Q: What does GGA-PBEsol give for ScTaO4 (space group Cmc2_1, No. 36)?
A: The calculated band gap is 3.4 eV.

Q: What does SCAN give for Cs2PtC2 (space group P-3m1) (+3% uniaxial strain along [0001])?
A: The mean electron mass is 0.38 electron masses.

Q: What does DFT-LDA give for AgGaOTe (space group R3m, No. 160) (under 2 GPa)?
A: The volume is 17 Å³ per atom.

Q: What does WC give for ScAlO3 (space group C2/m)?
A: The mean electron mass is 1.33 electron masses.

Q: What does PET-OMat-S (machine-learned potential) give for Mn2FeTe3 (space group R32, No. 155)?
A: The lowest optical phonon at the zone centre (negative if imaginary) is 63.36 cm⁻¹.

Q: What does PET-OMat-S (machine-learned potential) give for ordered Ga0.5Al0.5N (space group P3m1, No. 156) ((0001) biaxial strain, ε = +2.25%)?
A: The volume is 12 Å³ per atom.

Task: estimate the GGA-PBEsol result for CoCuAl2 (space group P4/mmm, No. 123).
Answer: volume 12 Å³ per atom

Task: estimate the PET-OMat-S (machine-learned potential) result for Pb4CdSeTe4 (space group R3m).
Answer: shear modulus (Hill average) 9.59 GPa, Young's modulus (Hill average) 26.48 GPa, elastic constant C11 50.35 GPa, elastic constant C12 38.01 GPa, elastic constant C13 30.42 GPa and elastic constant C33 40.36 GPa

Q: What does PBE+D3(BJ) give for ZrMo3S8 (space group Pmm2, No. 25) (+2.4% equibiaxial strain in (010), other strain components zero)?
A: The energy relative to the unstrained cell is 14.76 meV/atom and the mean in-plane stress, positive in tension is 5.421 GPa.

Q: What does GGA-PBE give for Ba4PdO6 (space group R-3c) (+0.8% biaxial strain in the (10-10) plane) (remark: doubtful)?
A: The mean electron mass is 2.38 electron masses.

Task: estimate the GGA-PBEsol result for Ag3Zn3CdSn (space group Pmm2, No. 25) ((100) biaxial strain, ε = -0.8%) (remark: doubtful).
Answer: energy relative to the unstrained cell 0.886 meV/atom

Q: What does PET-MAD-S 1.6 (machine-learned potential) give for ScAl3B2N6 (space group P3m1, No. 156) (remark: without LO-TO splitting)?
A: The top optical phonon is 1142 cm⁻¹.

Task: estimate the GGA-PBE result for InGaScAlO6 (space group R3, No. 146) (+3% uniaxial strain parallel to [0001]).
Answer: volume 11 Å³ per atom

Task: estimate the GGA-PBE result for Hf2GeSiO8 (space group I-4, No. 82) ((110) biaxial strain, ε = +3%).
Answer: mean in-plane stress, positive in tension 10.08 GPa

Task: estimate the GGA-PBEsol result for LuAl2GaO6 (space group R3).
Answer: volume 10 Å³ per atom

Task: estimate the GGA-PBEsol result for ordered Cd0.8Hg0.2Te (space group Imm2, No. 44) (+1.5% uniaxial strain parallel to [100]) (remark: doubtful: the gap is so narrow that the bands may be inverted).
Answer: hole mass (harmonic mean over directions) 0.096 m_e

Task: estimate the r²SCAN result for ordered Sn0.25Si0.25Ge0.5 (space group Pmm2, No. 25).
Answer: lattice constant a 4.124 Å, lattice constant b 4.137 Å, lattice constant c 17.54 Å, density 4.862 g/cm³, mean distance to the nearest neighbour 2.504 Å and shortest distance from Sn to its first shell of neighbours 2.572 Å

Q: What does GGA-PBEsol give for TlAl2 (space group P-3m1, No. 164)?
A: The energy of formation is 0.2 eV per atom.

Q: What does DFT-LDA give for cubic SrTiO3 (uniaxial [111] strain of -4.5%, laterally clamped) (remark: without LO-TO splitting)?
A: The top optical phonon is 632 cm⁻¹.
Experiment gives unstrained SrTiO3 (cubic perovskite, Pm-3m) a highest zone-centre phonon of 546 cm⁻¹ (earlier experimental reports).

Q: What does GGA-PBEsol give for cubic perovskite CsHgF3 (space group Pm-3m, No. 221)?
A: The lowest optical phonon at the zone centre (negative if imaginary) is 56.03 cm⁻¹, the mean electronic relative permittivity is 3.360, the long-wavelength refractive index (mean over directions) is 1.833 and the birefringence (extraordinary less ordinary index) is 0.000.

Q: What does GGA-PBEsol give for Pt6GeSi2 (space group P-62m, No. 189) (-1% uniaxial strain parallel to [11-20])?
A: The density of states within about 0.2 eV of the Fermi level is 0.210 states/eV per atom, the energy relative to the unstrained cell is 0.266 meV/atom and the uniaxial stress, positive in tension is -0.611 GPa.

Task: estimate the MACE-MPA-0 (machine-learned potential) result for MgZnSi2As4 (space group I-4, No. 82).
Answer: volume 23 Å³ per atom

Q: What does MACE-MPA-0 (machine-learned potential) give for Hf2VNi (space group P4/mmm, No. 123)?
A: The lowest optical phonon at the zone centre (negative if imaginary) is 70.10 cm⁻¹.

Task: estimate the r²SCAN result for V3S4 (space group P63/m) (+1.6% uniaxial strain along [11-20]).
Answer: lattice constant c 3.234 Å, density 4.003 g/cm³, mean distance to the nearest neighbour 2.333 Å, shortest distance from S to its first shell of neighbours 2.314 Å, longest distance from S to its first shell of neighbours 2.571 Å and mean transverse strain -0.396 %
As measured, unstrained V3S4 (P63/m) has a = 9.104, c = 3.297 Å (170 K, diffraction).

Task: estimate the DFT-LDA result for ordered Sb2Se0.5Te2.5 (space group P1, No. 1) ((010) biaxial strain, ε = +1%).
Answer: energy relative to the unstrained cell 1.175 meV/atom and mean in-plane stress, positive in tension 0.610 GPa

Task: estimate the GGA-PBEsol result for PdCoSi2 (space group P4/mmm, No. 123).
Answer: density of states within about 0.2 eV of the Fermi level 0.705 states/eV per atom and mean Fermi velocity 4.105 10⁵ m/s

Task: estimate the HSE result for Sr2AlTaO6 (space group P4/mmm, No. 123).
Answer: calculated band gap 2.4 eV

Q: What does GGA-PBE give for rutile WO2 (space group P42/mnm)?
A: The volume is 11 Å³ per atom.
As measured, WO2 (P21/c) has a volume of 11.09 Å³/atom (diffraction).

Q: What does GGA-PBE give for Pb2SbCl (space group P3m1, No. 156)?
A: The mean electron mass is 0.35 electron masses.

Q: What does GGA-PBEsol give for La4O4SSe (space group P2/m, No. 10) ((001) biaxial strain, ε = +1.2%)?
A: The longest distance from Se to its first shell of neighbours is 3.104 Å and the strain normal to the (001) plane is -1.067 %.

Q: What does optB88-vdW give for rock-salt HfC (space group Fm-3m)?
A: The volume is 13 Å³ per atom.

Q: What does GGA-PBE give for AuCu5Cl6 (space group R3, No. 146)?
A: The lattice constant a is 6.649 Å, the lattice constant c is 19.67 Å, the density is 4.811 g/cm³ and the mean distance to the nearest neighbour is 2.330 Å.